{"compound": "O8 Sr3 V2", "space_group": "R-3m", "system": "-1.2% uniaxial strain parallel to [0001]", "method": "hybrid DFT (HSE06)", "calculated energy gap [eV]": 5.2, "measured": "unstrained O8 Sr3 V2 (R-3m): band gap 3.45 eV (powder, 295 K, UV-visible diffuse reflectance)"}
{"compound": "S2 Se2 Sn1 Ta1", "system": "free-standing 2D crystal", "method": "DFT (LDA)", "mean density of states in a window of roughly ±0.2 eV centred on EF [states/eV per atom]": 0.414}
{"compound": "Co1 Cu1 In2 Li4", "space_group": "R3m", "method": "DFT (LDA)", "mean density of states in a window of roughly ±0.2 eV centred on EF [states/eV per atom]": 0.519, "maximum site-projected spin moment [μ_B]": 0.000}
{"compound": "F6 Ge1 K1 Na1", "space_group": "F-43m", "method": "DFT (PBEsol)", "remark": "without LO-TO splitting", "highest Γ-point phonon frequency [cm^-1]": 606}
{"compound": "H1 K1 O6 P2", "space_group": "R32", "method": "MACE-MPA-0 (machine-learned potential)", "V/N [Å³ per atom]": 8}
{"compound": "CdIn2SnO6", "space_group": "P-6m2", "method": "MACE-MPA-0 (machine-learned potential)", "wavenumber of the lowest-lying optical phonon at the Brillouin zone centre (negative if imaginary) [cm^-1]": -151.6}
{"compound": "Ge1 Nb1 Si3 Ti1", "space_group": "C222", "system": "constrained to the TiZrGeSi3 lattice", "method": "DFT (PBE)", "mean density of states in a window of roughly ±0.4 eV centred on EF [states/eV per atom]": 0.323}
{"compound": "Ge1 Hf2 O8 Sn1", "space_group": "Cmmm", "system": "-0.75% isotropic strain within the (010) plane", "method": "PET-MAD-S 1.6 (machine-learned potential)", "V/N [Å³ per atom]": 11}
{"compound": "H2 K1 Na1 Te2", "space_group": "Pm", "method": "DFT (PBE)", "electron effective mass m* [mₑ]": 0.31}
{"compound": "Bi1 O4 Sb1", "space_group": "Cmmm", "method": "rev-vdW-DF2", "harmonic mean of the directional hole effective masses [mₑ]": 0.707}
{"compound": "Al8 Co1 Ni1 Rh2 Ru4", "space_group": "Cmmm", "method": "SevenNet-l3i5 (machine-learned potential)", "enthalpy of formation [eV per atom]": -0.8}
{"compound": "Gd2 O2 Se1", "space_group": "P-3m1", "system": "-1.2% uniaxial strain parallel to [0001]", "method": "DFT (PBE)", "electron effective mass m* [mₑ]": 1.63}
{"compound": "Al1 In1 O3", "space_group": "R3c", "system": "+1.5% isotropic strain within the (0001) plane", "method": "DFT (PBE)", "remark": "doubtful", "harmonic mean of the directional hole effective masses [mₑ]": 3.673}
{"compound": "Ca1 F1 N1 Sr1", "space_group": "R3m", "method": "SevenNet-0 (machine-learned potential)", "elastic stiffness c44 [GPa]": 18.96, "ν_VRH": 0.312, "aggregate compressional wave velocity VP [km s⁻¹]": 4.979, "transverse elastic wave velocity in the polycrystal [km s⁻¹]": 2.603, "Debye temperature from elastic wave velocities [K]": 332.6}
{"compound": "Mn3 N1 Zn1", "space_group": "Pm-3m", "system": "-2% isotropic strain within the (001) plane", "method": "DFT (PBEsol)", "density [g/cc]": 8.074, "⟨dNN⟩ [angstrom]": 1.989, "shortest Zn–neighbor distance in the first coordination shell [angstrom]": 2.583, "maximum distance from Zn to its first-shell neighbors [angstrom]": 2.623, "out-of-plane strain ε⊥ for the (001) orientation [%]": 1.036}
{"compound": "tetragonal GeO2", "system": "+1% isotropic strain within the (001) plane", "method": "DFT (r2SCAN)", "calculated energy gap [eV]": 2.2, "measured": "unstrained GeO2 (rutile, P42/mnm): band gap 4.68 eV"}